First-principles data

compound & space group & method & remark & result & experiment \\
\hline
AsN2F5 & Immm & DFT-LDA & doubtful: it includes the strain energy of another functional's geometry & E_f -1.63 eV atom⁻¹ & - \\
MgSrNI & P-6m2 & DFT (PBEsol) & - & lowest ω_opt(Γ) (< 0 if imaginary) 43.42 cm⁻¹; average electronic part of the relative permittivity 6.367; n_avg (long-wavelength limit, mean over directions) 2.523 & - \\
Cd5MgS4Te2 & Cm & mBEEF & doubtful & hole conductivity effective mass (directional harmonic mean) 0.697 m_0 & - \\
Ta3Nb2Au & P4/mmm & SevenNet-l3i5 (machine-learned potential) & doubtful: it relaxed to a cell whose proportions differ from the given one's by over 8%; without LO-TO splitting & highest phonon wavenumber at q = 0 (without LO–TO splitting) 189 cm⁻¹ & - \\
PtIrFeV & Pmmm & vdW-DF2 & doubtful & magnetic moment 0.41 μB/atom & - \\
Sn4PbTe5 & R-3m & HSE06 hybrid DFT & - & calculated minimum direct band gap 0.417 eV & - \\
Ba3Sc2Cu2O5S2 & I4/mmm & GW (G0W0@HSE06) & - & calculated electronic band gap 3.27 eV & band gap 3.27 eV (powder, diffuse reflectance) \\
GaPdBa & P-6m2 & HSE06 hybrid DFT & - & E_f -0.66 eV atom⁻¹ & - \\